Q: What does DFT-PBEsol give for HfTe (I4₁md, #109) (+2.25% shear deformation between [110] and [001])?
A: The lowest optical phonon at the zone centre (negative if imaginary) is 95.19 cm⁻¹.

Q: What does AM05 give for Zr₂AgCd (P4/mmm, #123) (in the Zr₂AgZn lattice)?
A: The mean Fermi velocity is 4.117 10⁵ m/s.

Q: What does r2SCAN+D3(BJ) give for Ba2CuZn (R3m)?
A: The bulk modulus is 16 GPa.

Q: What does DFT-PBEsol give for Ru₃As₁₀P₂ (P1̄, #2) (remark: doubtful)?
A: The hole mass (harmonic mean over directions) is 0.481 m_e.

Task: estimate the r2SCAN-L result for AlZn3 (R-3m) (-1.5% biaxial strain in the (0001) plane).
Answer: volume 15 Å³/atom

Task: estimate the hybrid DFT (HSE06) result for Ni₆AgSb (P6̄m2, #187) (remark: doubtful).
Answer: formation energy -0.1 eV/atom

Q: What does PET-OMat-S (machine-learned potential) give for Heusler NbCo2Al (Fm-3m) (+4.5% shear strain between [001] and [110])?
A: The lowest optical phonon at the zone centre (negative if imaginary) is 188.7 cm⁻¹.

Task: estimate the DFT (r2SCAN) result for MoAgNi2 (I4/mmm).
Answer: volume 13 Å³/atom

Task: estimate the DFT (r2SCAN) result for ordered PbHgSe₁.₅Te₀.₅ (P3m1, #156).
Answer: theoretical band gap 0.4 eV

Q: What does DFT (r2SCAN) give for hexagonal ZrO?
A: The volume is 13 Å³/atom.
Experimentally, ZrO (Fm-3m) has a volume of 12.33 Å³/atom (diffraction).

Task: estimate the N12-SX result for Hg₂As₃Br (C2/c, #15).
Answer: theoretical band gap 1.6 eV

Task: estimate the HSE12s result for ordered Si₀.₅Ge₀.₂₅Sn₀.₂₅ (Cm, #8) (uniaxially strained by -1.5% along [010]).
Answer: theoretical smallest direct gap 0.692 eV